DFT results

With r²SCAN, we obtain for Y2Rh2Al (C2/c, No. 15) a formation energy of -0.93 eV per atom.
Calculations on the (001) facet of CsWPt5Tl2 (P4/mmm, No. 123) with r²SCAN+rVV10 yield a work function Φ of 1.53 eV.
Calculations on Ba2YInTe5 (Cmc2_1, No. 36) with r²SCAN+rVV10 yield a volume per atom of 36.4 Å^3/atom. In experiments on it, the volume is 35.49 Å³/atom (153 K, diffraction).
With r²SCAN, we obtain for NiRhBiTe (P3m1, No. 156) a crystallographic density Dx of 10.52 g cm⁻³, an energy relative to the most stable decomposition products of 143 meV atom⁻¹, a cohesive energy of the solid of 3.83 eV per atom and a density of states at the Fermi level of 0.68 per eV per atom.
With r²SCAN+rVV10, we obtain for Zn2HfS4 (P-3m1, No. 164) a theoretical Eg of 1.39 eV.
Calculations on ⅓ CN + ⅓ F + ⅓ P on the C face of 3C-SiC(111) at +2% strain with HSE06 yield an IE of 9.83 eV and an electron affinity χ of 7.73 eV.
Calculations on interstitial H in Cs2AgSbBr6 double perovskite (Fm-3m) with r²SCAN+rVV10, against HSE06's band edges yield a donor ionization energy of 0.93 eV, an acceptor level above the VBM of 0.57 eV and a depth ΔE of the deepest defect level from the closer of Ec and Ev of 0.57 eV.
With r²SCAN+rVV10, we obtain for Cs3BrCl2 (P4/mmm, No. 123) a net magnetic moment μ of 0.00 μ_B/atom.